{"compound": "Sr2Sc2O5", "space_group": "Ima2", "method": "HSE06 hybrid DFT", "volume [Å^3/atom]": 14.8}
{"compound": "Cu2ZnMo2O8", "space_group": "R3", "method": "r2SCAN meta-GGA", "volume [Å^3/atom]": 14.6}
{"compound": "Zr2NS2", "space_group": "P-3m1", "method": "r2SCAN meta-GGA", "volume [Å^3/atom]": 18.4}
{"compound": "fluorite-type strontium fluoride", "method": "r2SCAN meta-GGA", "volume [Å^3/atom]": 16.2, "measured": "volume 16.26 Å³/atom (diffraction)"}
{"compound": "Cs3AsO", "space_group": "Cm", "method": "r2SCAN meta-GGA", "volume [Å^3/atom]": 36.0}
{"compound": "Sc6MoO12", "space_group": "R-3", "method": "HSE06 hybrid DFT", "volume [Å^3/atom]": 11.2}
{"compound": "Ta3MoS6", "space_group": "P6_322", "method": "r2SCAN+D4", "volume [Å^3/atom]": 17.6}
{"compound": "Se4O7", "space_group": "P2_1", "method": "r2SCAN meta-GGA", "volume [Å^3/atom]": 16.1}
{"compound": "SnO(SO4)", "space_group": "P4_122", "method": "HSE06 hybrid DFT", "volume [Å^3/atom]": 12.8}
{"compound": "Cs2Sr3Ti4O11F2", "space_group": "Fmm2", "method": "r2SCAN meta-GGA", "volume [Å^3/atom]": 13.9}
{"compound": "Ca4Ir3", "space_group": "I-43d", "method": "r2SCAN meta-GGA", "volume [Å^3/atom]": 22.7}
{"compound": "RbFe(SeO3)2", "space_group": "R-3", "method": "r2SCAN+U+rVV10", "volume [Å^3/atom]": 15.4}